Task: estimate the LDA result for Tl2SnZn2Te4 (C2/m).
Answer: theoretical band gap 0.16 eV

Experiment gives Ca2Sb2O7 (Imma) a band gap of 4.02 eV.
Q: What does SOGGA give for Ca2Sb2O7 (C2/m)?
A: The theoretical band gap is 2.30 eV.

Q: What does DD-r²SCANH give for BaSr2Zn3O6 (C2) (at 1.5 GPa)?
A: The theoretical band gap is 5.08 eV.

As measured, unstrained SnSe2 (1T layered hexagonal (trigonal), P-3m1) has a band gap of 1.21 eV (77.6 K, scanning tunneling spectroscopy).
Q: What does HSE06+D3(BJ) give for 1T-stannic selenide (+1.5% uniaxial strain along [11-20])?
A: The theoretical band gap is 1.05 eV.

Q: What does HSE06 give for HfSeTe (C2/m)?
A: The theoretical band gap is 0.34 eV.

Q: What does PBEsol give for TiIr7 (Fm-3m) (+2% biaxial strain in the (001) plane, other dimensions held)?
A: The theoretical band gap is 0.00 eV.

Task: estimate the optB88-vdW result for BiGaTe3 (Cmc21).
Answer: theoretical band gap 0.87 eV

Q: What does HSE06 give for Pb2HfTiSe6 (P-1)?
A: The theoretical band gap is 0.60 eV.